Calculated properties

## In7P3AsSb3 (Imm2)
GGA-PBEsol results
volume per atom: 24 A^3/atom

## V7Mo2 (C2/m, #12), (100) plane strained biaxially by +1.5%
r²SCAN results
volume per atom: 14 A^3/atom

## Cu4ZnCdSn2S8 (C2, #5), (001) plane strained biaxially by -1%
HSE06 results
volume per atom: 21 A^3/atom

## C8H24Al2N2 (P21/c)
LDA results
volume per atom: 8 A^3/atom
measured: volume = 9.71 Å³/atom (293 K, diffraction)

## Rb3CoH6 (Fm-3m, #225), (111) plane strained biaxially by +1.2%
HSE06 results
volume per atom: 16 A^3/atom

## CuAg5As2S8 (C2, #5)
r²SCAN results
volume per atom: 22 A^3/atom

## La4SeS4 (C2/m, #12)
PET-MAD-S 1.6 (machine-learned potential) results
volume per atom: 30 A^3/atom

## CaCrF6 (R-3, #148)
r²SCAN+rVV10 results
volume per atom: 13 A^3/atom
measured: volume = 14.54 Å³/atom (diffraction)

## sodium hexafluoroiridate(IV) (P-31m, #162)
r²SCAN results
volume per atom: 13 A^3/atom

## Hf3Sb2 (R-3m, #166)
MACE-MPA-0 (machine-learned potential) results
volume per atom: 24 A^3/atom

## FeCo2Rh (Pmm2, #25)
GGA-PBEsol results
remark: not the ground state
volume per atom: 11 A^3/atom

## Sr2ZrRuO6 (Fm-3m, #225)
MACE-MPA-0 (machine-learned potential) results
volume per atom: 14 A^3/atom

## FePt2 (I41/amd, #141), NM calculation
HSE12s results
volume per atom: 14 A^3/atom

## SrRuTeO6 (P312), -0.75% biaxial strain in the (0001) plane
HSE06 results
volume per atom: 14 A^3/atom

## Co2Ga2Ge (P-3m1, #164), (0001) plane strained biaxially by -2%
PET-OMat-S (machine-learned potential) results
volume per atom: 13 A^3/atom

## CmPd3 (Pm-3m, #221), uniaxially strained by +3% along [110]
r²SCAN results
volume per atom: 18 A^3/atom

## ScZr4TiSn4 (P4/m, #83)
PET-OMat-S (machine-learned potential) results
volume per atom: 23 A^3/atom

## Rb2PdPtO4 (P1, #1)
SevenNet-0 (machine-learned potential) results
volume per atom: 23 A^3/atom

## C3H9Br2IO (C2/c, #15)
r²SCAN results
volume per atom: 14 A^3/atom

## Ga2Al4N3P3 (Cm, #8), (100) plane strained biaxially by +2%
HSE06 results
volume per atom: 15 A^3/atom

## CdPbHg4Se2Te4 (C2, #5)
HSE06 results
volume per atom: 34 A^3/atom

## cubic antiperovskite Ba3SnO
MACE-MPA-0 (machine-learned potential) results
volume per atom: 33 A^3/atom
measured: volume = 32.34 Å³/atom (diffraction)

## RuPd8 (I4/mmm, #139)
MS1 results
volume per atom: 15 A^3/atom

## NiAgPd2In2 (P3m1)
r²SCAN results
volume per atom: 16 A^3/atom